DFT results

Calculations on Hf2Ti2NbN5 (space group Cm) (+2% uniaxial strain along [001]) with LAK yield a mean density of states in a window of roughly ±0.2 eV centred on EF of 0.298 states/eV per atom.

Calculations on Li5AgO2S (space group P4/mmm) (uniaxially strained by -0.75% along [100]) with DFT-PBEsol (remark: doubtful) yield a CBM effective mass of 0.76 m0.

With vdW-DF-cx, we obtain for RuSi2 (space group Fm-3m) (remark: without LO-TO splitting) a highest Γ-point phonon frequency of 267 1/cm.

Calculations on NbTeF2 (space group P4/mmm) (+2.4% biaxial strain in the (001) plane) with MACE-MPA-0 (machine-learned potential) yield a cell volume per atom of 23.6 A^3/atom.

Calculations on Fe4CoPt5 (space group P4/mmm) with PET-OMat-S (machine-learned potential) yield a cell volume per atom of 13.9 A^3/atom.

Calculations on TiSi2C3 (space group I-4m2) with DFT (LDA) yield a bulk modulus of 209 GPa.

With CHGNet 0.3.0 (machine-learned potential), we obtain for Cr2GeO4F2 (space group Pnma) (remark: not the ground state) a cell volume per atom of 11.7 A^3/atom.

Calculations on defect chalcopyrite ZnIn2Te4 with DFT-PBEsol yield a calculated minimum direct band gap of 0.844 eV. Experimentally, it has a smallest direct gap of 1.87 eV (reflectivity).

With DFT-PBEsol, we obtain for hcp Ru (space group P63/mmc) a density ρ of 12.61 g/cm³, an average nearest-neighbor distance of 2.630 Å, an a-axis lattice constant of 2.692 Å, a unit-cell edge length c of 4.243 Å and an avg. NN distance at the Ru site (12 neighbors) of 2.661 Å. In the lab, Ru (P63/mmc) shows a density of 12.41 g/cm³ (hcp, 298 K, uncertain) and a = 2.71 Å (surface lattice constant of (0001)).

Calculations on ordered Ge0.625Si0.375 (space group Cm) (+3% (001) biaxial strain) with DFT-r2SCAN (remark: doubtful) yield a strain-induced change in total energy of 19.95 meV atom⁻¹.

Calculations on TaNbO5 (space group P21/m) (+1.5% biaxial strain in the (001) plane) with DFT-PBE yield a strain-induced change in total energy of 8.043 meV atom⁻¹ and an average in-plane stress (σxx + σyy)/2 (tensile > 0) of 6.394 GPa.

With DFT-r2SCAN, we obtain for IrCuAl (space group P3m1) (under 9 GPa pressure) a mean density of states in a window of roughly ±0.2 eV centred on EF of 0.402 states/eV per atom and a Fermi-surface average of vF of 6.175 10⁵ m/s.

Calculations on LaBiAl2O6 (space group R32) with DFT-PBE yield a CBM effective mass of 0.33 m0.

Calculations on stishovite (SiO2) (space group P42/mnm) (+1.5% shear strain between [110] and [001]) with PET-OMat-S (machine-learned potential) yield a strain-induced change in total energy of 1.303 meV atom⁻¹ and a shear stress of 3.443 GPa.

Calculations on ordered Sn0.75Si0.25O2 (space group R-3) (+1% (0001) biaxial strain) with DFT-PBEsol yield an out-of-plane strain ε⊥ for the (0001) orientation of -0.513 %.

Calculations on Ni3Cd3Te4 (space group Pm) (-2.4% biaxial strain in the (010) plane) with r2SCAN+rVV10 yield a calculated bandgap of 0.00 eV.

Calculations on AgAsS2 (space group R-3) (-2% (0001) biaxial strain) with DFT-PBEsol yield a strain-induced change in total energy of 2.646 meV atom⁻¹ and an average in-plane stress (σxx + σyy)/2 (tensile > 0) of -1.004 GPa.

Calculations on vacancy-ordered double perovskite Cs2SnCl6 (-0.75% (001) biaxial strain) with DFT-PBEsol yield a cell volume per atom of 30.5 A^3/atom. In the lab, unstrained Cs2SnCl6 (Fm-3m) shows a volume of 30.78 Å³/atom (diffraction).

Calculations on Mo5B2Si T2 phase (under 10 GPa pressure) with WC yield a mean density of states in a window of roughly ±0.4 eV centred on EF of 0.590 states/eV per atom.

With DFT-PBE, we obtain for wurtzite InP (space group P63mc) (+1.6% uniaxial strain along [1-100], other dimensions held) a frequency of the lowest Γ-point optical mode (negative values denote imaginary frequencies) of 47.26 1/cm.

Calculations on calcite-type VBO3 (space group R-3c) with PBE+U yield a cell volume per atom of 9.4 A^3/atom. Measurements on VBO3 (R-3c) find a volume of 8.64 Å³/atom (diffraction).

With RPBE, we obtain for In2GaN3 (space group Cm) a formation enthalpy of -0.03 eV per atom.

Calculations on La11Co4Ge6 (space group C2/m) with DFT-PBE yield a cell volume per atom of 26.4 A^3/atom.

With DFT (LDA), we obtain for CuNiO2 (space group P4/mmm) (remark: doubtful) a formation enthalpy of -0.67 eV per atom.